CuHg2InSe4 [I-42m, No. 121] was studied in r²SCAN+rVV10, where its mean atomic volume equals 26.5 Å³/atom. Within r2SCAN, Ge2Se3 [R-3m, No. 166] is found to have a mean atomic volume of 22.9 Å³/atom. Li2NNi2 [P4/mmm, No. 123] was studied in r2SCAN, where its mean atomic volume equals 10.6 Å³/atom. Within r2SCAN, Ag2NiO2 [C2/m, No. 12] is found to have a mean atomic volume of 11.9 Å³/atom. As measured, it has a volume of 11.82 Å³/atom (diffraction). Cd2Se3Zn [Imm2, No. 44] was studied in r²SCAN+rVV10, where its mean atomic volume equals 26.2 Å³/atom. Within r²SCAN+rVV10, KCeAuS3 [Cmcm] is found to have a mean atomic volume of 24.5 Å³/atom. Within rev-vdW-DF2, BaSn2 [P-3m1, No. 164] is found to have a mean atomic volume of 35.4 Å³/atom. In experiments on it, the volume is 34.65 Å³/atom (293 K, diffraction). Within r2SCAN, Sb3Y3Zr2 [P4/mmm, No. 123] is found to have a mean atomic volume of 26.8 Å³/atom. C4NbTi4 [C2/m, No. 12] was studied in r2SCAN, where its mean atomic volume equals 11.6 Å³/atom. Within r²SCAN+rVV10, BaCu2S4Si [I-42m, No. 121] is found to have a mean atomic volume of 20.4 Å³/atom. Within r²SCAN+rVV10, BiNaS2 [R-3m, No. 166] is found to have a mean atomic volume of 23.4 Å³/atom. C3W2Y2 [C2/m, No. 12] was studied in r2SCAN, where its mean atomic volume equals 14.8 Å³/atom. Within HSE06+D3, SnTe [Pnma, No. 62] is found to have a mean atomic volume of 29.5 Å³/atom. As measured, SnTe (Fm-3m) has a volume of 31.45 Å³/atom (diffraction). Within B3LYP, ordered InAs0.5P0.5 [P-4m2, No. 115] is found to have a mean atomic volume of 28.3 Å³/atom. Al12Mo [Im-3, No. 204] was studied in PBEsol, where its mean atomic volume equals 16.4 Å³/atom. InPS4 [I-4] was studied in B3LYP, where its mean atomic volume equals 27.4 Å³/atom. Experiment gives it a volume of 23.87 Å³/atom (diffraction). Within r2SCAN, Nd3BiO6 [Ia-3] is found to have a mean atomic volume of 17.2 Å³/atom. AgNdTe2 [P-421m, No. 113] was studied in r²SCANh, where its mean atomic volume equals 32.1 Å³/atom. AsAuS [Pca21, No. 29] was studied in rev-vdW-DF2, where its mean atomic volume equals 22.1 Å³/atom. Within r2SCAN, MgHgSn2P4 [I-4] is found to have a mean atomic volume of 25.2 Å³/atom. Within r²SCAN+U, O3-NaO2Ti [R-3m, No. 166] is found to have a mean atomic volume of 11.0 Å³/atom. Within r2SCAN, BBaF5 [Pmn21, No. 31] is found to have a mean atomic volume of 13.6 Å³/atom. Within r2SCAN, ordered HfGe1.5Si0.5 [Pmma, No. 51] is found to have a mean atomic volume of 17.4 Å³/atom. Within r²SCAN+rVV10, NbOY3 [Pm-3m, No. 221] is found to have a mean atomic volume of 21.5 Å³/atom.